First-principles data

When trigonal Se [P3221] (+0.8% biaxial strain in the (10-10) plane) is calculated with PBE+D3(BJ) (remark: doubtful: the result may have an error that comes from the set-up or the analysis), the average nearest-neighbor distance is 2.446 Å.
When In4AlP2Sb3 [R3m, rhombohedral] (keeping the In4AlAs2Sb3 lattice) is calculated with DFT-PBEsol (remark: doubtful), the near-Fermi-level density of states (DOS, window half-width ≈ 0.2 eV) is 0.043 states/eV per atom.
We ran DFT-r2SCAN on antiperovskite Ca3NBi and found that its lowest Γ-point phonon frequency excluding acoustic modes (imaginary reported as negative) is 101.3 cm⁻¹.
We ran DFT-PBE on Mo3Mn3B8 [Pmm2, orthorhombic] and found that its formation energy from the elements is -0.45 eV atom⁻¹.
When MgPbO3 [R-3] (at 5 GPa) is calculated with DFT-PBEsol, the H − H(R3c) is 22.27 meV atom⁻¹.
We ran DFT (LDA) on 1T-SnSe2 [P-3m1] and found that its calculated electronic band gap is 0.18 eV. When it is measured, the band gap is 1.2 eV (300 K, optical absorption).
When MnCl2 [P-3m1] (on the lattice of NiCl2) is calculated with DFT (LDA) (remark: without LO-TO splitting), the ω_max(Γ) is 306 cm⁻¹. In the lab, unstrained MnCl2 (R-3m) shows a highest zone-centre phonon of 234.5 cm⁻¹ (298 K, A1g mode, Raman).
When a sheet of MoReS4 is calculated with DFT (LDA), the near-Fermi-level density of states (DOS, window half-width ≈ 0.2 eV) is 0.478 states/eV per atom.